tetragonal Co₂Ti₂Zr (I4/mmm); MACE-MPA-0 (machine-learned potential) (remark: doubtful: it relaxed to a cell whose proportions differ from the given one's by over 8%); V/N 15.8 A^3/atom
cubic BiHfKO₆Sr (F-43m), biaxially strained by -0.75% in the (111) plane; PET-OMat-S+D3(BJ) (machine-learned potential); V/N 14.3 A^3/atom
hexagonal diamond Si (P63/mmc); GGA-PBE; V/N 20.5 A^3/atom; vs measured: Si (Fd-3m): volume = 20.02 Å³/atom (diffraction)
monoclinic Al₂InN₆Sc₃ (Cm); GGA-PBEsol; V/N 12.3 A^3/atom
Pd3Ni (C2/c); GGA-PBEsol; V/N 13.7 A^3/atom
GeSi5N8 (Pm), -0.8% biaxial strain in the (001) plane; GGA-PBE; V/N 10.8 A^3/atom
rhombohedral CNVZr (R3m); GGA-PBEsol; V/N 10.5 A^3/atom
trigonal Ag₂NiPdSn₄ (P-3m1); vdW-DF-C09; V/N 20.6 A^3/atom
Sc3AlGaN5 (Imm2), +0.75% biaxial strain in the (010) plane; r²SCAN; V/N 10.5 A^3/atom
orthorhombic Si₅Sn (Imm2), biaxially strained by -1% in the (001) plane; GGA-PBEsol; V/N 21.8 A^3/atom
fcc Au; rSCAN; V/N 17.5 A^3/atom; vs measured: volume = 16.88 Å³/atom (293 K, diffraction)
matlockite-type ClFSr (P4/nmm); LDA; V/N 18.5 A^3/atom; vs measured: volume = 19.74 Å³/atom (diffraction)
AgGaTe2 (Aem2); GGA-PBEsol; V/N 29.9 A^3/atom; vs measured: AgGaTe2 (I-42d): volume = 29.51 Å³/atom (diffraction)
TiMo (Cmmm), +1% uniaxial strain along [010]; SevenNet-l3i5 (machine-learned potential); V/N 16.1 A^3/atom
NiFe (Pm-3m); revPBE; V/N 11.9 A^3/atom; vs measured: NiFe (P4/mmm): volume = 11.49 Å³/atom (diffraction)
zinc-blende InP (F-43m); PET-MAD-S 1.6 (machine-learned potential); V/N 25.7 A^3/atom; vs measured: volume = 25.41 Å³/atom (diffraction)